Within HSE06+D3, Zn2MoO4(TeO3) (P21, No. 4) (remark: D3 may have made this false) is found to have a lattice parameter a of 5.137 angstrom, a b-axis length of 8.332 angstrom, a cell parameter along the c axis of 7.204 angstrom and a β of 99.59 deg.
Within DFT (LDA), CaFeSi2O6 (C2/c) is found to have an atomic volume of 11 Å3/atom. Experimentally, it has a volume of 11.35 Å³/atom (diffraction).
iridarsenite (IrAs2) (P21/c) was studied in B3LYP, where its formation energy equals -0.5 eV atom⁻¹.
PdH (Fm-3m) was studied in optB88-vdW, where its lattice parameter a equals 4.137 angstrom. Experiment gives it a = 4.02 Å (diffraction).
Within DFT (LDA), NbCo3 (P63mc, No. 186) is found to have a Nb spin magnetic moment ms of 0.10 Bohr magnetons and a Co spin magnetic moment ms of 1.10 Bohr magnetons.
Within revPBE+D3, Na2WO4 (Fd-3m) is found to have a high-frequency dielectric constant of 2.80.
calcium carbide (I4/mmm, No. 139) was studied in vdW-DF3-opt2, where its lattice parameter a equals 3.828 angstrom and its cell parameter along the c axis equals 6.356 angstrom. Measurements on it find a = 3.87, c = 6.37 Å (C11, CaC2 type, form stable below 480 C).
Within revPBE+D3, copper (Fm-3m, No. 225) is found to have a lattice parameter a of 3.529 angstrom. As measured, Cu (Fm-3m) has a = 3.61 Å (fcc, 298 K).
Within SCAN, rhodium triantimonide (Im-3, No. 204) is found to have a formation energy of -0.5 eV atom⁻¹. As measured, it has a formation enthalpy of -140 kJ/mol (give or take 0.022, by direct synthesis calorimetry).
Within r2SCANh, PrFe4P12 (Im-3) is found to have a bulk elastic modulus of 168 GPa.
Within LAK, Cr3Si (Pm-3n) is found to have an atomic volume of 13 Å3/atom. As measured, it has a volume of 11.81 Å³/atom (diffraction).
Within revPBE+D3, KYbSiS4 (P21) is found to have a net magnetization of 0.1 μB/atom.
Within vdW-DF-cx, γ′-Ni3Al (Pm-3m) is found to have an atomic volume of 11 Å3/atom.
Within RPBE, scheelite-type lithium lutetium fluoride is found to have a bulk elastic modulus of 72 GPa. Measurements on LiLuF4 (I41/a) find a bulk modulus of 85 GPa (tetragonal I4_1/a, Birch-Murnaghan fit to experimental P-V data).
antimony sulfobromide (Pnma, No. 62) was studied in DFT (r2SCAN), where its lattice parameter a equals 8.526 angstrom, its b-axis length equals 3.973 angstrom and its cell parameter along the c axis equals 10.034 angstrom. Measurements on it find a = 8.2, b = 3.95, c = 9.7 Å (diffraction, on the paper's own axes).
Within vdW-DF2, hexagonal yttrium manganite (P63cm, No. 185) is found to have a lattice parameter a of 6.244 angstrom and a cell parameter along the c axis of 11.692 angstrom. Experimentally, YMnO3 (P63cm) has a = 6.125, c = 11.41 Å (hexagonal).
Within HSE06 with spin-orbit coupling, B1 barium oxide (with r2SCAN cell and atomic positions) is found to have a computed smallest direct gap of 3.28 eV. Experiment gives BaO (Fm-3m) a smallest direct gap of 3.98 eV (NaCl type, single crystal, 2 K, direct gap at X point).
rock-salt SrS (Fm-3m) was studied in r2SCAN+rVV10, where its atomic volume equals 27 Å3/atom. As measured, it has a volume of 27.14 Å³/atom (diffraction).
Ba2BiFeS5 (Pnma) was studied in PBE0, where its formation energy equals -1.4 eV atom⁻¹.
spinel manganese ferrite (Fd-3m, No. 227) was studied in AM05, where its atomic volume equals 10 Å3/atom. In experiments on MnFe2O4 (Fd-3m), the volume is 10.96 Å³/atom (diffraction).
inverse spinel CuFe2O4 (Imma) was studied in hybrid DFT (HSE06), where its net magnetization equals 0.1 μB/atom. Experimentally, CuFe2O4 (inverse spinel) has a saturation moment per atom of 0.186 μB (0 K).
Within HSEsol, scheelite-type lead molybdate is found to have a modulus of elasticity in shear (isotropic) of 27.2 GPa, an E_iso of 73.1 GPa, an aggregate Poisson's ratio of 0.344, a single-crystal elastic constant C11 of 117 GPa, a single-crystal elastic constant C12 of 74.2 GPa and a single-crystal elastic constant C13 of 56.1 GPa. Experimentally, PbMoO4 (I41/a) has a shear modulus of 25 GPa (wulfenite, single crystal, 298 K, isotropic average), a Young's modulus of 66 GPa, a Poisson's ratio of 0.348 (298 K, Hill average from single-crystal elastic constants, ultrasonic pulse), a C11 of 108 GPa (single crystal, 293 K), a C12 of 68.3 GPa (experiment of Coquin 1971) and a C13 of 50.7 GPa (single crystal, 293 K).
Within hybrid DFT (HSE06), LiCAF (P-31c, No. 163) is found to have a single-crystal elastic constant C33 of 110 GPa, a single-crystal elastic constant C44 of 49.9 GPa and a single-crystal elastic constant C66 of 38.2 GPa.
HoB2 (P6/mmm) was studied in r2SCAN+D3, where its formation energy equals -0.7 eV atom⁻¹.
TiAl3-type VPt3 was studied in AM05, where its V spin magnetic moment ms equals 0.00 Bohr magnetons and its Pt spin magnetic moment ms equals 0.00 Bohr magnetons. Measurements on VPt3 (phase not stated) find an ordered moment of 1 μB (for V, 1.7 K, atomically ordered).
Within HSEsol, ZnCr2O4 (Fd-3m) is found to have a single-crystal elastic constant C33 of 302 GPa, a single-crystal elastic constant C44 of 99.3 GPa and a single-crystal elastic constant C66 of 99.3 GPa.
B2 ScAl was studied in rev-vdW-DF2, where its formation energy equals -0.5 eV atom⁻¹.
PtTe (R-3m, No. 166) was studied in r2SCAN+D3, where its formation energy equals -0.4 eV atom⁻¹.
La3Se4 (I-43d, No. 220) was studied in r2SCANh, where its TD equals 205 K. Experimentally, La3Se4 (I-43d) has a Debye temperature of 201 K (calorimetric, low-temperature heat capacity).
Within vdW-DF2, spinel zinc thiochromite (Fd-3m, No. 227) is found to have a single-crystal elastic constant C33 of 116 GPa, a single-crystal elastic constant C44 of 46.2 GPa and a single-crystal elastic constant C66 of 46.2 GPa.
θ-copper dialuminide (I4/mcm, No. 140) was studied in optB86b-vdW, where its single-crystal elastic constant C33 equals 192 GPa, its single-crystal elastic constant C44 equals 23.8 GPa and its single-crystal elastic constant C66 equals 46.6 GPa.
α-beryllium chloride was studied in optB86b-vdW, where its atomic volume equals 22 Å3/atom. Measurements on it find a volume of 22.58 Å³/atom (diffraction).